Computed values

Formula; Symmetry; Case; observed; Theory; Result
triclinic TiSi2GeO8; P-1; under 12 GPa; -; r²SCAN; "lattice constant a 4.293 Å; lattice constant b 5.068 Å; lattice constant c 5.078 Å; density 4.982 g/cm³; mean distance to the nearest neighbour 1.776 Å; shortest distance from Si to its first shell of neighbours 1.734 Å"
orthorhombic ZnGeN2; -; +1% isotropic strain within the (001) plane; ZnGeN2 (ordered orthorhombic, wurtzite-derived, Pna21): a = 6.44, b = 5.467, c = 5.191 Å (Pna21 setting, x-ray diffraction, on the paper's own axes); PBE; "lattice constant a 5.566 Å; lattice constant b 6.561 Å; lattice constant c 5.225 Å; density 5.780 g/cm³; mean distance to the nearest neighbour 1.930 Å; shortest distance from Zn to its first shell of neighbours 2.064 Å"
monoclinic Pt3Zn3Sn2; Pm; -; -; PBE; "lattice constant a 5.621 Å; lattice constant b 4.019 Å; lattice constant c 7.136 Å; density 11.15 g/cm³; mean distance to the nearest neighbour 2.592 Å; β of the conventional cell 109.7 °"
Zn5S3SeTe; Imm2; -1.5% biaxial strain in the (001) plane; -; r²SCAN; "lattice constant a 3.908 Å; lattice constant b 3.909 Å; lattice constant c 28.20 Å; density 4.854 g/cm³; mean distance to the nearest neighbour 2.389 Å; shortest distance from S to its first shell of neighbours 2.348 Å"